DFT results

Task: estimate the r2SCAN+U result for Sr2CoSi2O7 [C2/c].
Answer: calculated density 4.08 g/cm3 and E_compound − E_competing phases 29 meV/atom

Task: estimate the DFT (r2SCAN) result for TlAuTe2 [P2/m].
Answer: magnetic moment 0.0 Bohr magnetons per atom

Task: estimate the r2SCAN+rVV10 result for CoSnC₄O₄Cl₃ [R3, no. 146].
Answer: magnetic moment 0.0 Bohr magnetons per atom

Task: estimate the DFT (r2SCAN) result for CsPbO(CO3) [C2].
Answer: calculated density 4.14 g/cm3, E_compound − E_competing phases 90 meV/atom and crystal binding energy relative to isolated atoms 4.68 eV/atom

Q: What does r2SCAN+rVV10 give for Rb₅Nb₄VO₁₅ [Pma2, no. 28]?
A: The magnetic moment is 0.0 Bohr magnetons per atom.

Q: What does PBEsol+DMFT at 600 K with a fixed double counting give for CoBe₃ [Fm-3m, no. 225] (double counting: fixed, kelvin: 600)?
A: The smaller of the magnetic-ion shares of the valence and conduction band edge states in DMFT, taken as 0 when no gap exists or a wide band sets it is 0.0 %.

In experiments on TaCo3 (R-3m), the volume is 12.21 Å³/atom (diffraction).
Task: estimate the DFT-PBE result for TaCo₃ [R-3m, no. 166].
Answer: volume 12 Å^3/atom

Task: estimate the DFT (r2SCAN) result for CsAuF₂ [I4/mcm, no. 140].
Answer: calculated density 6.57 g/cm3, E_compound − E_competing phases 88 meV/atom and crystal binding energy relative to isolated atoms 3.31 eV/atom

Q: What does DFT-PBE give for Sc₃Mg [Pm-3m, no. 221]?
A: The magnetic moment is 0.0 Bohr magnetons per atom.

Q: What does r2SCAN+U give for Cs₂AgNiF₆ [Cmcm, no. 63]?
A: The calculated bandgap energy is 0.4 eV.

Q: What does r2SCAN+rVV10 give for KZn4P3 [R-3m]?
A: The calculated density is 4.16 g/cm3 and the crystal binding energy relative to isolated atoms is 2.68 eV/atom.

Task: estimate the HSEsol result for KInTe [Cmcm, no. 63].
Answer: calculated smallest direct gap 0.35 eV, bandgap calculated with spin–orbit coupling (SOC) 0.32 eV, calculated density 4.39 g/cm3 and E_compound − E_competing phases -2 meV/atom